DFT results

When trigonal CdZnS2 in P3m1 (-3.6% [1-100] uniaxial strain) is calculated with DFT (PBEsol), the volume is 21.5 Å³/atom.

We ran DFT (PBE) on orthorhombic CuGaSSe in Pmm2 ((001) biaxial strain, ε = -2%) and found that its longest distance from S to its first shell of neighbours is 2.361 Å and its strain normal to the (001) plane is 2.322 %.

We ran DFT (r2SCAN) on trigonal YLuAl2O6 in P-3m1 and found that its hole mass (harmonic mean over directions) is 1.274 m_e.

We ran MACE-MPA-0 (machine-learned potential) on tetragonal Pb2InSbO6 in P4/mmm and found that its volume is 14.4 Å³/atom.

We ran DFT (PBEsol) on Sn2Pt2S7Se in Cm and found that its hole mass (harmonic mean over directions) is 0.668 m_e.

We ran DFT (PBE) on tetragonal tungsten triselenide in P4/nmm (remark: doubtful) and found that its volume is 37.3 Å³/atom.

When rhombohedral GeSb2Se4 in R-3m is calculated with rVV10, the density is 5.764 g/cm³, the mean distance to the nearest neighbour is 2.836 Å, the lattice constant a is 4.096 Å, the lattice constant c is 37.60 Å and the shortest distance from Ge to another atom is 2.815 Å.

We ran revTPSS on cubic Tl3VSe4 in I-43m and found that its mean electron mass is 1.38 m_e.

When trigonal AlB3N4 in P3m1 is calculated with hybrid DFT (HSE06), the calculated band gap is 4.87 eV.

We ran DFT (LDA) on trigonal ZrHf2C3 in P-3m1 (remark: doubtful: it includes the strain energy of another functional's geometry) and found that its energy of formation is -0.99 eV/atom.

When monoclinic Al7GaAs8 in Pm is calculated with PBE+D4, the energy of formation is -0.42 eV/atom.

When monoclinic InGaO3 in Cm ((100) biaxial strain, ε = +3%) is calculated with DFT (PBE), the mean electron mass is 0.17 m_e.

We ran DFT (PBE) on monoclinic GeSn5N8 in Pm and found that its volume is 16.2 Å³/atom.

When rhombohedral Hf5C2N3 in R-3m is calculated with DFT (PBEsol), the density of states within about 0.2 eV of the Fermi level is 0.220 states/eV per atom.

When orthorhombic InGaAlP3 in Imm2 is calculated with DFT (PBE), the energy of formation is -0.44 eV/atom.

When an ultrathin sheet of SnTiSe3Te is calculated with WC (remark: doubtful: it includes the strain energy of another functional's geometry), the energy of formation is -0.60 eV/atom.

When orthorhombic BaSrZr2O6 in Cmmm is calculated with HSE06@PBE, the calculated band gap is 5.00 eV.

We ran DFT (r2SCAN) on an ultrathin sheet of V2MoO8 and found that its mean electron mass is 0.99 m_e.

We ran DFT (PBEsol) on tetragonal La2Co2O3Se2 in I4/mmm (ferromagnetic (101) planes stacked antiferromagnetically) (remark: doubtful) and found that its density of states within about 0.2 eV of the Fermi level is 0.630 states/eV per atom and its energy relative to the ferromagnetic start is -84.10 meV per Co atom.

When monoclinic MoCrO5S in Pm ((001) biaxial strain, ε = -1.5%) is calculated with PBE+D3(BJ) (remark: without LO-TO splitting), the top optical phonon is 1008 cm-1.

We ran DFT (PBE) on orthorhombic zirconium titanate in Pmmm (remark: doubtful) and found that its mean electron mass is 1.07 m_e.

We ran PET-OMAD-S+D3(BJ) (machine-learned potential) on 6H-SiC in P63mc (+1.5% biaxial strain in the (0001) plane) and found that its volume is 10.4 Å³/atom. Measurements on unstrained SiC (6-layer polytype, P63mc) find a volume of 10.36 Å³/atom (diffraction).

We ran PBE+D3(BJ) on BiSeI in Pnma (+1.6% uniaxial strain along [010]) and found that its energy relative to the unstrained cell is 1.000 meV/atom and its uniaxial stress, positive in tension is 0.630 GPa.

We ran PBE+D3(BJ) on ZrTe2 in P-3m1 and found that its bulk modulus is 34 GPa.

We ran DFT (r2SCAN) on cubic titanium monosilicide in F-43m (under 12 GPa) (remark: without LO-TO splitting) and found that its top optical phonon is 389 cm-1.

When rhombohedral lithium nitrate in R-3c is calculated with DFT (PBE), the volume is 10.0 Å³/atom.

We ran DFT (PBEsol) on Pb4SeTe3 in R3m and found that its calculated smallest direct gap is 0.855 eV.

We ran DFT (PBE) on tetragonal Nb2Se8I in I422 and found that its density is 5.038 g/cm³, its mean distance to the nearest neighbour is 2.534 Å, its lattice constant a is 9.798 Å, its lattice constant c is 12.97 Å and its mean distance from the Nb site to its 8 nearest neighbours is 2.673 Å. As measured, it has a = 9.515, c = 12.8 Å ((TaSe4)2I type, single crystal, X-ray diffraction).

When tetragonal tungsten(VI) oxide in P-421m ((001) biaxial strain, ε = -1.2%) is calculated with PET-OMAD-S (machine-learned potential), the volume is 13.8 Å³/atom. In experiments on unstrained WO3 (P21/c), the volume is 13.24 Å³/atom (diffraction).

We ran DFT (PBE) on orthorhombic NiPt3Pd2Au2 in Fmm2 (biaxially strained by +2.25% in the (010) plane, cell otherwise fixed) and found that its net moment is 0.22 μB/atom.

When orthorhombic Cd3CoS4 in Amm2 is calculated with PET-OMat-S (machine-learned potential), the volume is 24.0 Å³/atom.

When trigonal Cu2CdSnO4 in P-3m1 is calculated with RPBE+D3, the calculated band gap is 0.00 eV.